Simulation summary

Calculations on V2C (Fd-3m) with PET-OMat-S (machine-learned potential) (remark: doubtful: the cell is unstable against strain in DFT) yield an elastic constant C11 of 158.0 GPa, an elastic constant C12 of 193.5 GPa and an elastic constant C44 of 89.46 GPa.
With PBE, we obtain for Au3Cl2Br (I4/mmm) (remark: doubtful: the cell is unstable against strain in DFT) an elastic constant C11 of 42.65 GPa, an elastic constant C12 of 43.43 GPa, an elastic constant C13 of 47.84 GPa, an elastic constant C33 of 78.75 GPa and an elastic constant C44 of -2.79 GPa.
With PET-OMat-S (machine-learned potential), we obtain for Cd3In (Pm-3m) an elastic constant C11 of 41.43 GPa, an elastic constant C12 of 29.98 GPa and an elastic constant C44 of -2.36 GPa.
Calculations on InBN2 (R-3m) with PBE (remark: doubtful: the cell is unstable against strain in DFT) yield an elastic constant C11 of -6191 GPa, an elastic constant C12 of 6718 GPa, an elastic constant C13 of 112.6 GPa, an elastic constant C33 of 455.9 GPa and an elastic constant C44 of -81.89 GPa.
With PET-MAD-S 1.6 (machine-learned potential), we obtain for Sc2TaVO8 (I-4) an elastic constant C11 of 264.6 GPa, an elastic constant C12 of 189.7 GPa, an elastic constant C13 of 86.76 GPa, an elastic constant C33 of 236.7 GPa and an elastic constant C44 of 20.55 GPa.
With PBEsol, we obtain for Hf3Sn (Fm-3m) (remark: doubtful: the cell is unstable against strain in DFT) an elastic constant C11 of 102.2 GPa, an elastic constant C12 of 124.0 GPa and an elastic constant C44 of 54.46 GPa.
Calculations on AgBiO2 (P4mm) with MACE-MPA-0 (machine-learned potential) (remark: doubtful: it relaxed to a cell whose proportions differ from the given one's by over 8%) yield an elastic constant C11 of 50.72 GPa, an elastic constant C12 of 51.11 GPa, an elastic constant C13 of 17.24 GPa, an elastic constant C33 of 18.68 GPa and an elastic constant C44 of -6.02 GPa.
Calculations on Ti2PtZn (P4/mmm) with MACE-MPA-0 (machine-learned potential) yield an elastic constant C11 of 134.7 GPa, an elastic constant C12 of 141.9 GPa, an elastic constant C13 of 112.7 GPa, an elastic constant C33 of 176.6 GPa and an elastic constant C44 of 70.27 GPa.
With SevenNet-l3i5 (machine-learned potential), we obtain for TiAg (Pm-3m) (on the lattice of MgAg) an elastic constant C11 of 69.79 GPa, an elastic constant C12 of 90.72 GPa and an elastic constant C44 of 44.64 GPa.
Calculations on SbAlP2 (R3m) with PBE yield an elastic constant C11 of 92.10 GPa, an elastic constant C12 of 33.75 GPa, an elastic constant C13 of 8.91 GPa, an elastic constant C33 of 24.64 GPa and an elastic constant C44 of -10.48 GPa.
With SevenNet-0 (machine-learned potential), we obtain for HfSiO4 (I-4) (on the lattice of GeSiO4) an elastic constant C11 of 32.84 GPa, an elastic constant C12 of 4.89 GPa, an elastic constant C13 of 14.08 GPa, an elastic constant C33 of 19.51 GPa and an elastic constant C44 of -7.18 GPa.
With SevenNet-0 (machine-learned potential), we obtain for CdAg (Pm-3m) an elastic constant C11 of 58.98 GPa, an elastic constant C12 of 73.65 GPa and an elastic constant C44 of 20.12 GPa.
With EAM (force field), we obtain for CoCuAl2 (P4/mmm) an elastic constant C11 of 135.5 GPa, an elastic constant C12 of 12.23 GPa, an elastic constant C13 of 79.58 GPa, an elastic constant C33 of 100.2 GPa and an elastic constant C44 of 62.50 GPa.
With SevenNet-0 (machine-learned potential), we obtain for body-centered cubic Mg an elastic constant C11 of 30.74 GPa, an elastic constant C12 of 33.31 GPa and an elastic constant C44 of 16.03 GPa.
Calculations on ordered HgHf0.5Zr0.5Si (P-3m1) with SevenNet-l3i5 (machine-learned potential) (remark: doubtful: it relaxed to a cell whose proportions differ from the given one's by over 8%) yield an elastic constant C11 of 136.1 GPa, an elastic constant C12 of 177.2 GPa, an elastic constant C13 of 116.5 GPa, an elastic constant C33 of 122.4 GPa and an elastic constant C44 of 21.32 GPa.
With GFN1-xTB (tight binding), we obtain for face-centered cubic Pt an elastic constant C11 of 196.5 GPa, an elastic constant C12 of 191.9 GPa and an elastic constant C44 of -23.32 GPa. As measured, it has a C11 of 347 GPa (fcc), a C12 of 251 GPa (cubic, single crystal, 298 K) and a C44 of 73.4 GPa (single crystal, 300 K, inelastic X-ray scattering).
With MACE-MPA-0 (machine-learned potential), we obtain for MgWO4 (I4_1/amd) an elastic constant C11 of 53.86 GPa, an elastic constant C12 of 207.4 GPa, an elastic constant C13 of 70.13 GPa, an elastic constant C33 of 95.82 GPa and an elastic constant C44 of -35.34 GPa.
Calculations on BaSrHf2S6 (P-6m2) with SevenNet-l3i5 (machine-learned potential) yield an elastic constant C11 of 70.46 GPa, an elastic constant C12 of 35.85 GPa, an elastic constant C13 of 18.45 GPa, an elastic constant C33 of 109.6 GPa and an elastic constant C44 of -17.64 GPa.
With MACE-MPA-0 (machine-learned potential), we obtain for Sb2CuSn (Fm-3m) (remark: doubtful: the cell is unstable against strain in DFT) an elastic constant C11 of 46.32 GPa, an elastic constant C12 of 63.28 GPa and an elastic constant C44 of -34.84 GPa.
With PET-OMat-S (machine-learned potential), we obtain for Ag5CuSn6 (P-3m1) an elastic constant C11 of 62.25 GPa, an elastic constant C12 of 66.90 GPa, an elastic constant C13 of 41.67 GPa, an elastic constant C33 of 87.56 GPa and an elastic constant C44 of 21.39 GPa.
Calculations on face-centered cubic W with AM05 (remark: doubtful: the cell is unstable against strain in DFT) yield an elastic constant C11 of 82.16 GPa, an elastic constant C12 of 419.1 GPa and an elastic constant C44 of -137.6 GPa.
Calculations on FeCoNi2 (F-43m) with PET-OMat-S (machine-learned potential) yield an elastic constant C11 of 169.8 GPa, an elastic constant C12 of 192.8 GPa and an elastic constant C44 of 146.5 GPa.
With PBE, we obtain for CdPt3 (Pm-3m) (on the lattice of MnPt3) (remark: doubtful) an elastic constant C11 of 361.7 GPa.
Calculations on PbMoCSn (P3m1) with PET-OMat-S (machine-learned potential) yield an elastic constant C11 of 82.06 GPa, an elastic constant C12 of 57.30 GPa, an elastic constant C13 of 28.11 GPa, an elastic constant C33 of 48.89 GPa and an elastic constant C44 of -8.29 GPa.
Calculations on TiO2 (P4_2/nmc) with LDA (remark: doubtful: the cell is unstable against strain in DFT) yield an elastic constant C11 of 350.7 GPa, an elastic constant C12 of 328.1 GPa, an elastic constant C13 of 79.80 GPa, an elastic constant C33 of 257.3 GPa and an elastic constant C44 of -135.5 GPa.
With rigid-ion Morse (force field), we obtain for Cu2O (Pn-3m) an elastic constant C11 of 105.8 GPa, an elastic constant C12 of 113.9 GPa and an elastic constant C44 of 19.64 GPa. In the lab, Cu2O (Pn-3m) shows a C11 of 126.1 GPa (cuprite, 293 K), a C12 of 105 GPa (cuprite, simple cubic, quoted earlier experiment) and a C44 of 12.1 GPa (pulse-echo).
With MACE-MPA-0 (machine-learned potential), we obtain for Mg4PbP2As2 (P4/mmm) an elastic constant C11 of 71.38 GPa, an elastic constant C12 of 36.92 GPa, an elastic constant C13 of 31.24 GPa, an elastic constant C33 of 56.90 GPa and an elastic constant C44 of -25.54 GPa.
With EAM (force field), we obtain for Mo3TaCo12 (R-3m) an elastic constant C11 of 273.1 GPa, an elastic constant C12 of 128.1 GPa, an elastic constant C13 of 91.89 GPa, an elastic constant C33 of 300.4 GPa and an elastic constant C44 of 32.44 GPa.
With CHGNet 0.3.0 (machine-learned potential), we obtain for KRbPt2O3 (R-3m) an elastic constant C11 of 80.95 GPa, an elastic constant C12 of 42.28 GPa, an elastic constant C13 of -2.61 GPa, an elastic constant C33 of 22.83 GPa and an elastic constant C44 of -2.46 GPa.
With MACE-MPA-0 (machine-learned potential), we obtain for spinel MgNi2O4 an elastic constant C11 of 151.0 GPa, an elastic constant C12 of 162.8 GPa and an elastic constant C44 of 89.18 GPa.
With PET-OMat-S (machine-learned potential), we obtain for PdIn3 (Pm-3m) an elastic constant C11 of 68.76 GPa, an elastic constant C12 of 52.79 GPa and an elastic constant C44 of -2.82 GPa.
Calculations on LiPt4PBi2 (P4/mmm) with MACE-MPA-0 (machine-learned potential) yield an elastic constant C11 of 88.47 GPa, an elastic constant C12 of 48.84 GPa, an elastic constant C13 of 24.02 GPa, an elastic constant C33 of 73.01 GPa and an elastic constant C44 of -5.97 GPa.